Al2 As3 Ga4 P3 in Cm, no. 8; GW (G0W0 from PBE); calculated bandgap energy 1.73 eV
Cd2 Cl1 P1 (11$\bar{2}$0) surface in P3m1, no. 156, 8.6 Å film; HSE06; calculated bandgap energy 1.70 eV
Bi2SSeTe in R3m, sheet, 2 layers; PBE+D3(BJ); average distance from each atom to its closest neighbor 2.940 Å; thickness between the outermost atoms 16.57 Å; average interlayer spacing 9.625 Å
K (110) surface in Im$\bar{3}$m, no. 229, 11.2 Å film; r2SCAN; D(E) averaged from about 0.2 eV below to about 0.2 eV above E$_{F}$ 0.842 states/eV per atom
LiCoF4 in P21/c, (010) surface, 4.8 Å film; HSE06 (remark: not the ground state); magnetic moment per atom 0.67 Bohr magnetons per atom
Mo3 Nb2, (100) slab, about 13 Å thick ({211} on the underlying cubic axes), with W for the outermost Mo; PBE; work function Φ 4.20 eV
ordered Sb$_{2}$Se$_{1.5}$Te$_{1.5}$ in P1, no. 1; PBE+D3(BJ); a-axis lattice constant 4.147 Å; b-axis length 7.169 Å; unit-cell edge length c 9.988 Å
rutile-type SiO$_{2}$ (101) surface, 11.3 Å film; HSE06@PBE; calculated E$_{g}$^dir 5.771 eV [experiment: bulk SiO2 (P42/mnm): optical gap 8.75 eV (single crystal, 290 K, optical absorption threshold)]
Co3RuSi8 in Pm-3m; MACE-MPA-0 (machine-learned potential); bulk modulus 176 GPa
fluorite-type SrCl$_{2}$ (110) surface in Fm$\bar{3}$m, no. 225, 7.3 Å film; r2SCAN; average distance from each atom to its closest neighbor 2.958 Å; height difference between the highest and lowest nuclei in the film 5.027 Å; shortest interatomic distance d$_{min}$ 2.893 Å
Ag1 Cu1 Sn1 (001) surface in I4/mmm, no. 139, 6.6 Å film; PBEsol; surface energy 0.85 J/m²
Y3Au3Sb4 in I-43d, neutral Y vacancy, 40-atom cell, from the pure elements; PET-OMat-S+D3(BJ) (machine-learned potential); defect formation energy 3.75 eV
Zn, (10-10) film, about 11 Å thick, with Mg for the outermost Zn; rev-vdW-DF2; calculated bandgap energy 0.00 eV
Au1 Ga1 (010) surface in Pnma, no. 62, 7.5 Å film; r2SCAN (remark: doubtful: it includes the strain energy of another functional's geometry); surface energy 0.93 J/m²
3R-AgInO$_{2}$, phosphorus atom occupying an oxygen lattice site, 1 in 14; PBE+D3(BJ); net μ$_{spin}$ per cell 1 μ_B; highest spin magnetic moment among all atomic sites 0.393 μ_B
H2 Mg2 O3 in P$\bar{3}$m1, no. 164, ultrathin sheet, 2 layers; PBEsol+D3; calculated E$_{g}$^dir 2.873 eV